DFT results

- AgSbSr (No. 194): DFT-PBEsol V/N 27 Å³/atom; vs measured: volume = 27.93 Å³/atom (diffraction)
- AsCl<sub>4</sub>La<sub>4</sub>P (No. 12): rev-vdW-DF2 V/N 29 Å³/atom